First-principles data

| Crystal | Space group | System | Theory | Remark | Result | experiment |
|---|---|---|---|---|---|---|
| SmFeC2 | No. 38 | double counting: fixed, kelvin: 600 | PBEsol+DMFT at 600 K with a fixed double counting, paramagnetic | 4f levels left out; 4f moments left out | DMFT bandgap E_g in the PM phase 0.0 eV; effective mass enhancement from dynamical mean-field theory 1.7; coefficient of the T-linear electronic heat capacity per formula unit in DMFT 12.6 mJ/(mol K²); long-time local moment from DMFT 0.7 Bohr magnetons; instantaneous local moment (DFT+DMFT) 1.88 Bohr magnetons | - |
| GdAu4In | F-43m | - | r²SCAN | - | ρ 14.41 g/cm³; E_compound − E_competing phases 109 meV per atom; cohesive energy of the solid 3.81 eV/atom; DOS at the Fermi level 0.12 per eV per atom | - |
| MgCoH3 | Pm-3m | transition: Néel | PBE+U linear response | - | paramagnetic Curie temperature θ_p from linear-response theory -1332 K; width of the magnon spectrum calculated by linear response 396 meV; spin-wave velocity (linear response) 110.4 km s⁻¹ | - |
| TaNbW2B4 | No. 25 | - | r²SCAN | - | formation energy from the elements -0.64 eV/atom | - |
| BaSrHg2O4 | P-3m1 | - | G0W0 from r²SCAN (with r²SCAN's spin-orbit coupling added) | - | calculated min. direct gap (G0W0, incl. SOC) 4.64 eV; calculated E_g,dir − E_g (G0W0+SOC) 0.07 eV | - |
| ZrNi3 | No. 59 | - | GGA-PBE | - | calculated band gap 0.00 eV | - |
| KLiV2O6 | No. 15 | - | r²SCAN | - | mean atomic volume 13.8 Å3/atom | - |
| HfO2 | P63/mmc | - | GGA-PBE | - | mean atomic volume 10.7 Å3/atom | HfO2 (P21/c): volume 11.53 Å³/atom (diffraction) |
| Mn3Fe2O2F8 | No. 136 | - | r²SCAN+U | - | net magnetic moment μ 0.33 Bohr magnetons per atom | - |
| BiOI (bismuth oxyiodide) | No. 166 | - | r²SCAN+rVV10 | - | formation energy from the elements -0.97 eV/atom | - |
| FeRh3N | P4/mmm | - | GGA-PBE | - | calculated band gap 0.00 eV | - |
| Na2LiScO2(N3)2 | Cm | - | r²SCANh | - | calculated band gap 4.74 eV | - |
| Hf4Sb2H | No. 99 | ISPIN = 1 | r²SCAN | - | ρ 12.02 g/cm³; cohesive energy of the solid 5.15 eV/atom; DOS at the Fermi level 0.466 per eV per atom | - |
| W2Os3Pd3 | P-6m2 | - | r²SCAN | - | formation energy from the elements 0.02 eV/atom | - |
| SmOBr | P4/nmm | - | optB86b-vdW | 4f levels left out | energy of exfoliation 21.8 meV/Å²; monolayer ionization potential 7.26 eV; calculated ΔE (lowest direct gap − fundamental gap, free-standing 1L) 0.00 eV; calculated bandgap difference ΔE_g (isolated layer minus bulk crystal) 0.35 eV; vacuum level difference across the freestanding monolayer 0.00 eV | - |
| fcc Nd | Fm-3m | no spin | GGA-PBE | - | ρ 6.75 g/cm³; DOS at the Fermi level 1.41 per eV per atom | Nd (hexagonal, P63/mmc): density 7.01 g/cm³ |
| spinel MnIn2O4 | - | - | GGA-PBE | - | ρ 6.10 g/cm³; E_compound − E_competing phases 47 meV per atom; cohesive energy of the solid 4.48 eV/atom | - |
| 1T-Li2NiO2 | - | - | r²SCAN | - | B_0 130 GPa | - |
| Mg5S3Cl4 | No. 12 | - | HSE | - | calculated band gap 4.73 eV | - |
| Bi4FeS7 | No. 12 | - | r²SCAN | - | maximum atomic magnetic moment μ_max 3.38 Bohr magnetons; saturation magnetization 0.00 T; ferromagnetic stabilization energy relative to the lowest competing magnetic order -23 meV per magnetic atom | ordered moment 4.39 μB (monoclinic C2/m, for Fe, 6 K, neutron powder diffraction) |
| Mn6FeAlSi2 | No. 87 | transition: Curie | r²SCAN | - | energy of the spin-disordered state relative to the magnetically ordered state 156 meV per spin; ratio of spin-disordered to spin-ordered local moment magnitude 106 %; P(spin-disordered) − P(spin-ordered) 3.8 GPa | - |
| Ta4GeAs3 | No. 187 | - | r²SCAN | - | mean atomic volume 17.4 Å3/atom | - |
| Na2CuBP2 | No. 72 | - | r²SCAN+rVV10 | - | formation energy from the elements -0.23 eV/atom | - |
| CoNiSn | No. 194 | - | r²SCAN | - | mean atomic volume 13.8 Å3/atom | volume 12.76 Å³/atom (diffraction) |